Calculated properties

Compound, Symmetry, System, Method, Remark, Result, observed
Zr2NbC2N, P-3m1, "Mo_Nb defect, 1 in 4", r2SCAN, -, density of states within about 0.4 eV of the Fermi energy 0.238 states/eV per atom, -
BaClBr, P4/nmm, -, SCAN, doubtful: it includes the strain energy of another functional's geometry, E_f -2.80 eV per atom, -
GaAlP2, P3m1, "neutral Al vacancy (site 2 of 3), 36-atom cell", PW91, doubtful, total spin magnetic moment of the cell 0.156 Bohr magnetons; largest atomic spin magnetic moment 0.028 Bohr magnetons, -
InSe, -, "Ge_In defect in a sheet, 1 in 24", r2SCAN, "doubtful: the moment doesn't fit the electron count, so bands are partly filled on this k-mesh", total spin magnetic moment of the cell 0.500 Bohr magnetons; largest atomic spin magnetic moment 0.068 Bohr magnetons, -
AlInGa2O6, R3, -, PBEsol, -, "hole effective mass mh* harmonically averaged over directions 1.614 m_0; E_mix (ref. InGaO3 and AlGaO3, both R32) 2.997 meV per atom", -
HfVS4, C2/m, -, PBE+D3(BJ), -, E_f -1.26 eV per atom, -
In3GaSe4, P3m1, "Bi_Se defect (site 3 of 4), 1 in 16", PBE+D3(BJ), "doubtful: the moment doesn't fit the electron count, so bands are partly filled on this k-mesh", computed E_LUMO − E_HOMO 0.000 eV, -
ThB6(311) slab, Pm-3m, 4.9 Å film, r2SCAN, -, density of states within about 0.2 eV of the Fermi energy 0.243 states/eV per atom, -
MoZrS4, P-6m2, -, GFN1-xTB (tight binding), doubtful: it relaxed to a cell whose proportions differ from the given one's by over 8%, density of states within about 0.4 eV of the Fermi energy 0.232 states/eV per atom, -
TaNb2N3, R32, -, r2SCAN, -, density ρ 10.43 g/cm^3; average nearest-neighbor distance ⟨dNN⟩ 2.225 angstrom; a-axis lattice constant 5.107 angstrom; lattice parameter c 8.642 angstrom; average nearest-neighbor distance around Ta (CN = 6) 2.224 angstrom; average nearest-neighbor distance around Nb (CN = 6) 2.233 angstrom, -
zincblende ZnSe(110) slab, -, 12.2 Å film, HSE06@PBE, -, ionization energy 6.39 eV, ionisation energy 6.82 eV ((110) face)
Be3Zn3S4Se2(010) slab, Cm, 11.2 Å film, HSE06@PBE, -, ionization energy 6.82 eV, -
RuIr(110) slab, P4/mmm, 5.7 Å film, PBE, -, surface energy γ 3.37 J/m², -
wurtzite AlP, P6_3mc, "neutral F_i defect, 36-atom cell, P-rich", LDA, -, defect formation enthalpy ΔHf -2.37 eV, -
NbP(110) slab, I4_1md, 8.2 Å film, LAK, -, ionization energy 3.95 eV, -
AuLaO2, P6_3/mmc, -, PBEsol, -, a-axis lattice constant 3.854 angstrom; lattice parameter c 11.81 angstrom, -
Ru2Pt(001) slab, Immm, 12.4 Å film, PBE, -, average nearest-neighbor distance ⟨dNN⟩ 2.646 angstrom; extent of the slab's atomic coordinates along the surface normal 10.66 angstrom; min. internuclear distance 2.621 angstrom, -
ZrSiC2(10-10) slab, P6_3mc, 8.5 Å film, PET-MAD-S 1.6 (machine-learned potential), -, surface energy γ 1.25 J/m², -
La2Ni2In(100) slab, P4/mbm, 11.3 Å film, vdW-DF, doubtful: it includes the strain energy of another functional's geometry, surface energy γ 1.18 J/m², -
cuprite-type Ag2O(111) slab, -, 10.9 Å film, RPBE, -, computed minimum vertical band gap 0.446 eV, bulk Ag2O (Pn-3m): band gap 1.46 eV
Sb2SSeTe, P21/m, -, SevenNet-0 (machine-learned potential), -, volume per atom 31.4 A^3/atom, -
CuPt-type InGaP2(11-20) slab, -, 8.1 Å film, MS2, -, ionization energy 5.51 eV, -
In2AlPSb2, Cm, -, PBEsol, -, Voigt–Reuss–Hill shear modulus 27.17 GPa; Hill-averaged Young's modulus 69.88 GPa; polycrystalline Poisson's ratio ν (Hill average) 0.286; empirically predicted hardness HV 4.102 GPa; longitudinal wave velocity of the polycrystalline aggregate 4.241 km/s, -
TaWN2, Imm2, "(100) surface, 5.8 Å film", PBE, -, E_vac − EF 4.48 eV, -